Computed values

trigonal CoAg₃Cu₂Sn₆ [No. 164] by PBEsol -> volumetric mass density 8.493 g cm⁻³, average nearest-neighbor distance ⟨dNN⟩ 2.639 Å, cell parameter a 4.150 Å, lattice parameter c 16.01 Å, mean Ag-site bond distance (CN = 8) 2.811 Å
tetragonal ZrTa₂Fe [No. 123] by LDA -> volumetric mass density 12.89 g cm⁻³, average nearest-neighbor distance ⟨dNN⟩ 2.699 Å, cell parameter a 3.022 Å, lattice parameter c 7.180 Å, mean Zr-site bond distance (CN = 12) 3.012 Å
LaScCu2O4 [C2/m] by PBE -> volumetric mass density 4.968 g cm⁻³, average nearest-neighbor distance ⟨dNN⟩ 1.938 Å, cell parameter a 11.57 Å, length of lattice vector b 3.542 Å, lattice parameter c 6.198 Å, lattice angle β of the conventional cell 99.41 degrees
orthorhombic TaVO₅ [No. 31] by PBE -> volumetric mass density 5.549 g cm⁻³, average nearest-neighbor distance ⟨dNN⟩ 1.796 Å, cell parameter a 3.765 Å, length of lattice vector b 3.964 Å, lattice parameter c 12.51 Å, mean V-site bond distance (CN = 6) 1.957 Å
monoclinic SrZrCo₄As₄ [No. 12], spins alternating (110) planes by PBEsol -> volumetric mass density 7.788 g cm⁻³, average nearest-neighbor distance ⟨dNN⟩ 2.413 Å
trigonal W₃SnS₄Te₄ [No. 156] by PBE+D3(BJ) -> volumetric mass density 8.361 g cm⁻³, average nearest-neighbor distance ⟨dNN⟩ 2.597 Å, cell parameter a 3.349 Å, lattice parameter c 26.77 Å, mean Sn-site bond distance (CN = 3) 2.544 Å
trigonal SnCd₂ZnO₄ [No. 156] by PBEsol -> volumetric mass density 6.264 g cm⁻³, average nearest-neighbor distance ⟨dNN⟩ 2.121 Å, cell parameter a 3.488 Å, lattice parameter c 11.90 Å, mean Sn-site bond distance (CN = 4) 2.296 Å
orthorhombic CoPtB₂ [No. 38] by PBE -> volumetric mass density 12.21 g cm⁻³, average nearest-neighbor distance ⟨dNN⟩ 2.003 Å, cell parameter a 3.136 Å, length of lattice vector b 3.186 Å, lattice parameter c 7.503 Å, mean Pt-site bond distance (CN = 7) 2.288 Å
monoclinic ordered HfSe₀.₅Te₁.₅ [No. 6] by r2SCAN -> volumetric mass density 7.264 g cm⁻³, average nearest-neighbor distance ⟨dNN⟩ 2.779 Å, cell parameter a 6.823 Å, length of lattice vector b 3.944 Å, lattice parameter c 6.956 Å, lattice angle β of the conventional cell 90.32 degrees
tetragonal HfNbO₄ [No. 119] by PBEsol -> volumetric mass density 6.947 g cm⁻³, average nearest-neighbor distance ⟨dNN⟩ 2.037 Å, cell parameter a 3.974 Å, mean Nb-site bond distance (CN = 6) 2.042 Å
monoclinic Pt₃Al₄ [No. 12] by PBEsol -> volumetric mass density 9.600 g cm⁻³, average nearest-neighbor distance ⟨dNN⟩ 2.466 Å, average Pt-site bond length (first coordination sphere) 2.679 Å
Au4SbAs [P4mm] by PBE -> volumetric mass density 13.13 g cm⁻³, average nearest-neighbor distance ⟨dNN⟩ 2.738 Å, cell parameter a 4.328 Å, lattice parameter c 6.644 Å, average Au-site bond length (first coordination sphere) 2.974 Å
tetragonal PbSrZr₂O₆ [No. 99] by PBE -> volumetric mass density 6.436 g cm⁻³, average nearest-neighbor distance ⟨dNN⟩ 2.164 Å, cell parameter a 4.158 Å, lattice parameter c 8.556 Å, mean Zr-site bond distance (CN = 6) 2.111 Å
tetragonal YPd₂Si₂ [No. 139] by PBEsol -> volumetric mass density 7.146 g cm⁻³, average nearest-neighbor distance ⟨dNN⟩ 2.525 Å, cell parameter a 4.094 Å, lattice parameter c 9.924 Å, mean Pd-site bond distance (CN = 4) 2.437 Å; vs observed: a = 4.128, c = 9.857 Å (powder, X-ray diffraction)
cubic ordered SrHf₀.₅Ti₀.₅O₃ [No. 225] by r2SCAN -> volumetric mass density 6.406 g cm⁻³, cell parameter a 8.020 Å, minimum nearest-neighbour distance for Ti 1.953 Å
ZrSi2O6 [C2/c] by PBE -> volumetric mass density 3.389 g cm⁻³, average nearest-neighbor distance ⟨dNN⟩ 1.676 Å, cell parameter a 10.02 Å, length of lattice vector b 9.277 Å, lattice parameter c 5.432 Å, lattice angle β of the conventional cell 109.2 degrees
hexagonal AlBNSb [No. 187] by PBE+D3(BJ) -> volumetric mass density 4.469 g cm⁻³, average nearest-neighbor distance ⟨dNN⟩ 2.008 Å, cell parameter a 3.478 Å, lattice parameter c 6.157 Å, mean Sb-site bond distance (CN = 3) 2.008 Å
CoRh2O4 [Fd-3m], -0.75% biaxial strain in the (001) plane by PBE -> volumetric mass density 7.002 g cm⁻³, average nearest-neighbor distance ⟨dNN⟩ 1.999 Å, shortest Co–neighbor distance in the first coordination shell 1.973 Å, longest Co bond length in the first coordination shell 1.973 Å, out-of-plane strain normal to (001) 0.836 %
cubic Zn₃Ru₂ [No. 213] by PBEsol -> volumetric mass density 9.448 g cm⁻³, average nearest-neighbor distance ⟨dNN⟩ 2.576 Å, cell parameter a 6.542 Å, mean Zn-site bond distance (CN = 12) 2.740 Å
hexagonal LaGe₂ (lanthanum digermanide) [No. 191] by LDA -> volumetric mass density 6.936 g cm⁻³, average nearest-neighbor distance ⟨dNN⟩ 2.764 Å, cell parameter a 4.360 Å, lattice parameter c 4.133 Å, mean La-site bond distance (CN = 12) 3.257 Å; vs observed: LaGe2 (α-ThSi2 type, I41/amd): density 7.059 g/cm³ (pycnometric)
tetragonal Sr₂HfSnO₆ [No. 124] by PBEsol -> volumetric mass density 7.071 g cm⁻³, average nearest-neighbor distance ⟨dNN⟩ 2.166 Å, cell parameter a 5.687 Å, lattice parameter c 8.255 Å
tetragonal ordered Sn₀.₅Ge₀.₂₅Si₀.₂₅Te₂ [No. 111] by PBEsol -> volumetric mass density 6.033 g cm⁻³, average nearest-neighbor distance ⟨dNN⟩ 2.684 Å, cell parameter a 6.734 Å, lattice parameter c 8.250 Å, average Te-site bond length (first coordination sphere) 2.957 Å
hexagonal TaSi₂ (tantalum disilicide) [No. 191] by PBEsol -> volumetric mass density 9.065 g cm⁻³, average nearest-neighbor distance ⟨dNN⟩ 2.558 Å, cell parameter a 4.359 Å, lattice parameter c 2.640 Å, minimum nearest-neighbour distance for Ta 2.640 Å; vs observed: TaSi2 (P6222): density 9.2 g/cm³
orthorhombic ZrIrSi₂ [No. 31] by PBE -> volumetric mass density 9.008 g cm⁻³, average nearest-neighbor distance ⟨dNN⟩ 2.554 Å, cell parameter a 4.030 Å, length of lattice vector b 5.837 Å, lattice parameter c 5.322 Å, mean Ir-site bond distance (CN = 7) 2.553 Å
monoclinic Co₂PdNiGe₄ [No. 6] by PBEsol -> volumetric mass density 8.757 g cm⁻³, average nearest-neighbor distance ⟨dNN⟩ 2.346 Å, cell parameter a 5.328 Å, length of lattice vector b 3.404 Å, lattice parameter c 5.997 Å, lattice angle β of the conventional cell 90.49 degrees
rhombohedral TaZrCN [No. 160] by PBEsol -> volumetric mass density 10.81 g cm⁻³, average nearest-neighbor distance ⟨dNN⟩ 2.223 Å, cell parameter a 3.182 Å, lattice parameter c 15.68 Å, mean Zr-site bond distance (CN = 6) 2.294 Å
rocksalt tantalum(IV) carbide by PBEsol -> volumetric mass density 14.62 g cm⁻³, average nearest-neighbor distance ⟨dNN⟩ 2.221 Å, cell parameter a 4.442 Å, mean Ta-site bond distance (CN = 6) 2.221 Å; vs observed: density 14.3 g/cm³ (face-centred cubic), a = 4.446 Å (NaCl type (B1))
hexagonal NaNbO₂ [No. 187] by PBE -> volumetric mass density 5.265 g cm⁻³, average nearest-neighbor distance ⟨dNN⟩ 2.186 Å, cell parameter a 2.953 Å, lattice parameter c 24.70 Å
CuS [C2/c] by PBEsol -> volumetric mass density 5.082 g cm⁻³, average nearest-neighbor distance ⟨dNN⟩ 2.264 Å, cell parameter a 4.232 Å, length of lattice vector b 5.502 Å, lattice parameter c 5.733 Å, lattice angle β of the conventional cell 110.6 degrees; vs observed: CuS (hexagonal, P63/mmc): density 4.68 g/cm³ (293 K)
cubic Ti₃Ag [No. 223] by r2SCAN -> volumetric mass density 6.218 g cm⁻³, average nearest-neighbor distance ⟨dNN⟩ 2.636 Å, cell parameter a 5.121 Å, mean Ag-site bond distance (CN = 12) 2.863 Å
hexagonal CrP (chromium(III) phosphide) [No. 194] by PBE -> volumetric mass density 5.578 g cm⁻³, average nearest-neighbor distance ⟨dNN⟩ 2.328 Å, cell parameter a 3.084 Å, lattice parameter c 5.997 Å, mean P-site bond distance (CN = 6) 2.328 Å; vs observed: CrP (MnP type, Pnma): density 5.46 g/cm³ (powder, direct density measurement)
cubic NiO (nickel monoxide) [No. 225] by PBE (remark: not the ground state) -> volumetric mass density 6.631 g cm⁻³, average nearest-neighbor distance ⟨dNN⟩ 2.107 Å, cell parameter a 4.214 Å, mean Ni-site bond distance (CN = 6) 2.107 Å; vs observed: density 6.898 g/cm³ (bunsenite), a = 4.168 Å (face-centred cubic)